Calculated properties

Compound  Symmetry  Case  observed  Theory  Result
mercury zinc telluride (HgZn2Te3)  #9  -  -  r2SCAN+rVV10  shear modulus 21 GPa; Young's modulus 54 GPa
rhombohedral Bi2Se3  R-3m  -  band gap 0.3 eV (rhombohedral, single crystal)  HSE  calculated band gap 0.88 eV
calcium magnesium selenide (Ca3MgSe4)  #123  -  -  HSEsol  electronic permittivity 5.36; lowest optical vibration at Γ 59 cm⁻¹; highest vibration at Γ, with the longitudinal shift 292 cm⁻¹
thortveitite-type Cu2As2O7  -  -  Cu2As2O7 (C2/c): volume 12.40 Å³/atom (293 K, diffraction)  r2SCAN+U  volume 12.3 Å³ per atom
Ba2AgGa7  P-4m2  (100) surface  -  r²SCAN  surface energy 0.78 J/m²
calcium tin oxide (CaSn2O3)  #62  -  -  HSE06+D3  net magnetic moment 0.00 μB per atom
In5SnSb3Te  P1  -  -  HSE  volume 35.6 Å³ per atom
calcium manganese germanide (CaMn2Ge2)  #139  -  -  r²SCAN  bulk modulus 67 GPa
palladium aluminum antimonide (Pd5AlSb)  #62  -  -  r²SCAN  density 10.36 g/cm³; energy above competing phases 37 meV/atom; cohesive energy 4.36 eV/atom; states at Fermi level 0.38 per eV per atom
A15 V3Ir  Pm-3n  (221) surface  -  r²SCAN  surface energy 3.48 J/m²
Zr-Ta-Os compound ZrTaOs  #74  (011) surface plane  -  r²SCAN  surface energy 2.82 J/m²
α-MnB2O4  -  -  -  r2SCAN+U  bulk modulus 176 GPa